Calculations on VMoNbS6 [No. 8] (+2% isotropic strain within the (001) plane) with r²SCAN+D3(BJ) yield a N(E) within ~0.2 eV of EF of 0.421 states/eV per atom, a total energy per atom referenced to zero strain of 11.47 meV/atom and an average of the two in-plane principal stresses (tension taken as positive) of 4.808 GPa.
With GGA-PBEsol, we obtain for Sr2PdCu [No. 160] (-3% isotropic strain within the (11-20) plane) a lowest optical phonon frequency at Γ (imaginary shown as negative) of 74.70 cm⁻¹.
With GGA-PBEsol, we obtain for cubic tin(IV) oxide [No. 205] a cell volume per atom of 11.1 Å³/atom. Experimentally, SnO2 (P42/mnm) has a volume of 11.92 Å³/atom (diffraction).
Calculations on palladium diselenide (PdSe2) [No. 61] (+2% [100] uniaxial strain, lateral dimensions fixed) with GGA-PBEsol yield a ⟨dNN⟩ of 2.488 Å, a shortest Pd nearest-neighbour distance of 2.574 Å and a maximum first-shell bond length around palladium of 2.618 Å.